Calculated properties

wurtzite-stannite copper zinc tin sulfide, at p = 4 GPa by M08-HX → computed minimum direct band gap 4.403 eV, median optical transition energy E_med 9.826 eV
C12H6N2O2S2 (P21/c), at p = 6 GPa by GW (G₀W₀@r2SCAN) → computed minimum direct band gap 1.985 eV
Br5 Pb4 Sb1 (C2/m), cell parameters taken from Ba4SbBr5 by MGGAC → computed minimum direct band gap 0.930 eV
Ba1 Ge2 Te3 (P-3m1) by DFT-HSE06 → computed minimum direct band gap 1.417 eV, hole conductivity effective mass (directional harmonic mean) 2.036 m_e
γ-selenium(IV) oxide, -3% (001) biaxial strain by HSE06+D3(BJ) → computed minimum direct band gap 5.460 eV
O9 Sr3 Ti2 Zr1 (P-3m1), cell parameters taken from Ba3ZrTi2O9 by TASK → computed minimum direct band gap 3.187 eV
ZrSiO4 (Cmmm) by vdW-DF3-opt1 → computed minimum direct band gap 1.415 eV
triclinic silver dimolybdate, -1% (100) biaxial strain by GW (G₀W₀@r2SCAN) → computed minimum direct band gap 3.694 eV [expt.: unstrained Ag2Mo2O7 (P-1): smallest direct gap = 2.71 eV (diffuse reflectance)]
C5H10N2Se2 (C2/c) by r2SCANh → computed minimum direct band gap 3.591 eV
trirutile lithium hexafluorotitanate, at p = 9 GPa by GLLB-SC → computed minimum direct band gap 7.734 eV
La1 Lu2 O7 Ta1 (Cmcm), -0.75% (001) biaxial strain by DFT-HSE06 → computed minimum direct band gap 5.370 eV, median optical transition energy E_med 10.69 eV
18R-SnSe2 (R-3m), at 2 GPa by TM → computed minimum direct band gap 0.956 eV [expt.: SnSe2 (P-3m1) at ambient pressure: smallest direct gap = 1.62 eV (optical measurement)]